Calculated properties

We ran SOGGA11 on ordered Hg0.4Zn0.6S in Cm and found that its computed band gap E_g is 1.3 eV.
When CSiSn14 in I-42m is calculated with HSE06 hybrid DFT, the computed band gap E_g is 0.0 eV.
When the (100) surface plane of CoGeLaN in P4/nmm (5.7 Å film) is calculated with HISS, the computed band gap E_g is 0.0 eV.
Experimentally, Cu2Sn0.5Si0.5S3 (alloy, Cc) has a band gap of 1.4 eV. When ordered Cu2Sn0.5Si0.5S3 in Cm is calculated with rSCAN (remark: doubtful: the gap is so narrow that the bands may be crossed or inverted), the computed band gap E_g is 0.1 eV.
When Al3CoCu2Sc2Zr in Amm2 is calculated with TM, the computed band gap E_g is 0.0 eV.
We ran evGW@r2SCAN on zinc metasilicate (ZnSiO3) in Pnma and found that its computed band gap E_g is 7.0 eV.
When the (100) surface plane of P3Y2Zr in I4/mmm (3.9 Å film) is calculated with DFT-LDA, the computed band gap E_g is 0.0 eV.
When the (110) surface of Zr2MnRh in P4/mmm (6.8 Å film) is calculated with HSE06 hybrid DFT, the computed band gap E_g is 0.0 eV.